Computed values

[DFT (PBEsol)] hexagonal WC (P-6m2): density of states within about 0.2 eV of the Fermi level = 0.146 states/eV per atom, Drude plasma energy (mean over directions) = 3.352 eV, Drude plasma energy (in the basal plane) = 3.368 eV, Drude plasma energy (along c) = 3.320 eV, resistivity times mean free path, ρλ (mean over directions) = 24.52 10⁻¹⁶ Ω m², resistivity times mean free path, ρλ (in the basal plane) = 23.46 10⁻¹⁶ Ω m²
[DFT (PBE)] In2GaAlO6 (Cm): bulk modulus = 101 GPa
[DFT-LDA] trigonal Ag2 Cu1 Sn1 (P3m1), at p = 2.5 GPa (remark: doubtful): mean Fermi velocity = 9.321 10⁵ m/s
[DFT (PBEsol)] hexagonal B1 Co4 Y1 (P6/mmm), ferromagnetic configuration: net magnetic moment = 0.58 μB per atom [observed: B1 Co4 Y1 (CeCo4B type, P6/mmm): saturation moment per atom = 0.442 μB (4.2 K)]
[DFT (PBE)] cubic Br1 Cl1 Ti1 (F-43m): net magnetic moment = 0.67 μB per atom
[WC] tetragonal Fe3 Pt1 (P4/mmm): theoretical band gap = 0.00 eV
[rev-vdW-DF2] Ge4SSe3 (Pm), +1% biaxial strain in the (001) plane, other dimensions held: theoretical band gap = 0.93 eV [observed: GeS0.25Se0.75 (alloy, Pnma): band gap = 1.27 eV (nanostructure, diffuse reflectance)]
[PET-OMAD-S (machine-learned potential)] rhombohedral Al1 Ga2 In1 Sb4 (R3m), ε_biax = +1% in the (11-20) plane: energy relative to the unstrained cell = 1.813 meV/atom, mean in-plane stress, positive in tension = 0.945 GPa
[SevenNet-l3i5 (machine-learned potential)] SnO, sheet, +1% uniaxial strain along a shortest lattice vector: energy relative to the unstrained cell = 0.069 meV/atom, uniaxial stress, positive in tension = 0.059 N/m
[DFT (PBEsol)] tetragonal Co (I4/mmm): density of states within about 0.2 eV of the Fermi level = 1.317 states/eV per atom, mean Fermi velocity = 3.422 10⁵ m/s, spin polarisation near the Fermi level = -78.22 %, largest spin moment on one atom = 1.726 μB [observed: Co (P63/mmc): ordered moment = 1.72 μB (for Co, 0 K, neutron diffraction)]
[DFT (PBEsol)] Pt2 S2 Se1 Sn1 Te3, isolated sheet, uniaxial strain of -2.4% parallel to the shortest primitive vector: theoretical band gap = 1.01 eV
[DFT (PBEsol)] AgBr, sheet, on the lattice of AgI: ionization potential = 6.29 eV
[PET-MAD-S 1.6 (machine-learned potential)] rhombohedral C2 Si1 Ti1 (R3m): elastic constant C44 = 67.01 GPa, Poisson's ratio (Hill average) = 0.268
[DFT (PBEsol)] orthorhombic B2 Co1 Fe1 (Pmn21): formation energy = -0.43 eV per atom
[DFT (PBE)] sinoite (Si2N2O), ε_biax = +1% in the (001) plane: volume = 12.4 Å³ per atom [observed: unstrained Si2N2O (Cmc21): volume = 11.82 Å³/atom (diffraction)]
[MACE-MPA-0 (machine-learned potential)] rhombohedral Al1 Ga2 O6 Sc1 (R3): volume = 10.1 Å³ per atom
[DFT-LDA] rhombohedral Hg1 Mg1 S2 (R3m), uniaxial [11-20] strain of -0.8%: lowest optical phonon at the zone centre (negative if imaginary) = 42.70 cm⁻¹
[r2SCAN meta-GGA] trigonal In1 N3 Sc1 Y1 (P3m1): elastic constant C33 = 357.7 GPa, elastic constant C44 = 93.35 GPa, Poisson's ratio (Hill average) = 0.254, longitudinal speed of sound in a polycrystal = 7.308 km/s, transverse speed of sound in a polycrystal = 4.198 km/s, elastic Debye temperature = 591.7 K
[rev-vdW-DF2] orthorhombic Pb1 S1 Se1 Sn1 (Amm2), uniaxial [100] strain of -2% (remark: doubtful: the result may have an error that comes from the set-up or the analysis): mean electron effective mass = 0.22 electron masses
[MACE-MPA-0 (machine-learned potential)] monoclinic Mg2 O8 Sn3 (C2/m): volume = 12.9 Å³ per atom
[PBE+D3(BJ)] hexagonal Ga2 Se1 Te1 (P-6m2), at p = 2 GPa (remark: without LO-TO splitting): highest zone-center phonon frequency = 303 cm⁻¹
[PET-OMat-S (machine-learned potential)] ScRe5Sn2C2 (I4/mmm) (remark: without LO-TO splitting): highest zone-center phonon frequency = 762 cm⁻¹
[DFT (PBEsol)] tetragonal As4 In5 P1 (I-4), ε_biax = +1% in the (001) plane: lattice constant a = 9.652 Å, lattice constant c = 5.975 Å, density = 5.398 g/cm³, mean distance to the nearest neighbour = 2.601 Å, shortest distance from As to its first shell of neighbours = 2.638 Å, longest distance from As to its first shell of neighbours = 2.643 Å
[DFT (PBEsol)] Mo1 Te4 W1, isolated sheet: work function = 4.53 eV
[HSE06@PBE] CuPt-ordered InGaP2 (R3m), at 0.5 GPa: theoretical band gap = 1.49 eV [observed: InGaP2 (CuPt-ordered, R3m) at ambient pressure: band gap = 1.8 eV (298 K, approximate, spontaneously ordered sample)]
[HSE06@PBE] rock-salt NaI: theoretical band gap = 4.69 eV [observed: band gap = 5.8 eV]
[revPBE+D3(BJ)] cinnabar (HgS), under biaxial strain of -3% in the (0001) plane, other dimensions fixed: lowest optical phonon at the zone centre (negative if imaginary) = 38.17 cm⁻¹
[DFT (PBE)] tetragonal Au1 Ni3 Pt1 Zn3 (P-4m2), ε_biax = +0.8% in the (100) plane: volume = 13.5 Å³ per atom
[DFT-LDA] monoclinic Cr1 P1 S3 (C2/m): net magnetic moment = 0.58 μB per atom
[SevenNet-l3i5 (machine-learned potential)] tetragonal Cu1 O1 (P42/mmc): bulk modulus = 140 GPa
[DFT (PBEsol)] tetragonal As1 Bi2 O8 V1 (I-4), under biaxial strain of +1.6% in the (110) plane, other dimensions fixed: theoretical smallest direct gap = 2.424 eV
[PET-MAD-S 1.6 (machine-learned potential)] cubic Ag1 Cu2 Pb1 (F-43m): volume = 16.9 Å³ per atom